Task: estimate the SevenNet-l3i5+D3(BJ) (machine-learned potential) result for WMoS₂Se₂ (P6̄m2).
Answer: Voigt–Reuss–Hill shear modulus 23.47 GPa, Young's modulus (Voigt–Reuss–Hill average) 62.01 GPa, second-order elastic constant C11 172.2 GPa, second-order elastic constant C12 77.01 GPa, second-order elastic constant C13 17.54 GPa and second-order elastic constant C33 56.69 GPa

Task: estimate the PBE+D3 result for Al₄PN₃ (P4̄3m) (remark: doubtful).
Answer: Voigt–Reuss–Hill shear modulus 81.83 GPa, Young's modulus (Voigt–Reuss–Hill average) 207.6 GPa, second-order elastic constant C11 216.9 GPa, second-order elastic constant C12 115.9 GPa, second-order elastic constant C44 113.1 GPa and Poisson's ratio νH in the Hill approximation 0.269

Q: What does SevenNet-l3i5 (machine-learned potential) give for In₃Sb₂As (P3m1)?
A: The Voigt–Reuss–Hill shear modulus is 14.12 GPa, the Young's modulus (Voigt–Reuss–Hill average) is 37.92 GPa, the second-order elastic constant C11 is 60.47 GPa, the second-order elastic constant C12 is 31.18 GPa, the second-order elastic constant C13 is 28.26 GPa and the second-order elastic constant C33 is 64.77 GPa.

Q: What does MACE-MPA-0 (machine-learned potential) give for Ru₃IrO₈ (P2/m)?
A: The Voigt–Reuss–Hill shear modulus is 77.42 GPa and the Young's modulus (Voigt–Reuss–Hill average) is 209.5 GPa.

Task: estimate the MACE-MPA-0 (machine-learned potential) result for LaGeNO₂ (Pmma).
Answer: Voigt–Reuss–Hill shear modulus 105.9 GPa, Young's modulus (Voigt–Reuss–Hill average) 261.6 GPa, Poisson's ratio νH in the Hill approximation 0.235, speed of sound (longitudinal, polycrystalline) 6.541 km s⁻¹, aggregate shear-wave velocity VS 3.849 km s⁻¹ and Debye temperature derived from elastic moduli 555.3 K

Task: estimate the Stillinger-Weber (force field) result for zinc-blende ZnTe.
Answer: Voigt–Reuss–Hill shear modulus 19.99 GPa, Young's modulus (Voigt–Reuss–Hill average) 53.05 GPa, second-order elastic constant C11 72.97 GPa, second-order elastic constant C12 40.18 GPa, second-order elastic constant C44 22.81 GPa and Poisson's ratio νH in the Hill approximation 0.327
In experiments on it, the shear modulus is 23.4 GPa, the Young's modulus is 61.1 GPa, the C11 is 71.3 GPa (cubic), the C12 is 40.8 GPa (zincblende, 298 K), the C44 is 31.2 GPa (cubic) and the Poisson's ratio is 0.3.

Q: What does GFN1-xTB (tight binding) give for Nb (Im-3m)?
A: The Voigt–Reuss–Hill shear modulus is 33.68 GPa, the Young's modulus (Voigt–Reuss–Hill average) is 90.96 GPa, the second-order elastic constant C11 is 142.1 GPa, the second-order elastic constant C12 is 80.98 GPa and the second-order elastic constant C44 is 35.95 GPa.
Measurements on it find a shear modulus of 37.5 GPa (bcc, polycrystal, 298 K, commercial purity), a Young's modulus of 103.4 GPa (298 K), a C11 of 247 GPa (single crystal, 300 K), a C12 of 134.5 GPa (bcc, single crystal, 300 K, adiabatic) and a C44 of 29 GPa (bcc).

Task: estimate the PET-MAD-S 1.6 (machine-learned potential) result for LuAl₃C₃ (P6₃/mmc).
Answer: Voigt–Reuss–Hill shear modulus 139.9 GPa, Young's modulus (Voigt–Reuss–Hill average) 320.0 GPa, second-order elastic constant C11 338.3 GPa, second-order elastic constant C12 67.53 GPa, second-order elastic constant C13 59.61 GPa and second-order elastic constant C33 301.1 GPa